Formula & Space group & Case & Theory & Result & observed \\
\hline
Lu2W3O12 & Pbcn & - & r2SCANh & volume 20.2 Å³ per atom & - \\
tetragonal SnInCd$_2$ & P4/mmm, tetragonal & - & r²SCAN & net moment 0.00 μB per atom & - \\
tetragonal CuNb$_2$Hf & P4$_2$/mmc, tetragonal & - & r²SCAN & shear modulus 68 GPa; Young's modulus 179 GPa & - \\
tetragonal Zn$_2$GeS$_4$ & I$\bar{4}$2m, tetragonal & - & an optimally tuned hybrid with spin-orbit coupling & computed band gap 4.15 eV & - \\
AlP & P63mc & (10-10) surface & r2SCAN+rVV10 & surface energy 1.31 J/m² & - \\
monoclinic Ta$_2$ZrS$_6$(001) surface & C2/m, monoclinic & - & r2SCAN+rVV10 & work function 5.33 eV & - \\
KVCl6 & C2/c & - & r²SCAN & change of the mean refractive index with pressure 171.82 10⁻³ per GPa; largest stress-optic coefficient 192 per TPa; largest acousto-optic figure of merit for longitudinal sound 1155.29 10⁻¹⁵ s³/kg; largest Brillouin figure n⁷p²/ρv 9382 10⁻⁹ m² s/kg & - \\
orthorhombic KGeTaO$_5$ & Pna2$_1$, orthorhombic & - & r²SCAN & density 5.00 g/cm³; energy above competing phases -7 meV/atom; cohesive energy 5.88 eV/atom & - \\
cubic nickel bromate (Ni(BrO$_3$)$_2$) & Pa$\bar{3}$, cubic & temperature: 300 & HSE & share of the heat-carrying phonons' scattering that is by four-phonon collisions at 300 K by the Boltzmann equation in HSE06 24.0 %; free path beyond which half of the heat is carried at 300 K by the Boltzmann equation in HSE06 19.9 nm & - \\
tetragonal InRh$_2$Sc(111) surface & P4/mmm, tetragonal & - & r²SCAN & surface energy 1.58 J/m² & - \\
triclinic ScYTe$_2$SeS & P1, triclinic & temperature: 600, bands: hse06, carriers: holes, doping: 19 & phonons at Γ and the response to a field (r2SCAN) & static permittivity, as AMSET was given it 42.2; polar phonon's effective energy 26 meV & - \\
rhombohedral FeGdO₃ & R3c, rhombohedral & - & r2SCAN+U & volume 11.7 Å³ per atom & FeGdO3 (Pnma): volume 11.50 Å³/atom (diffraction) \\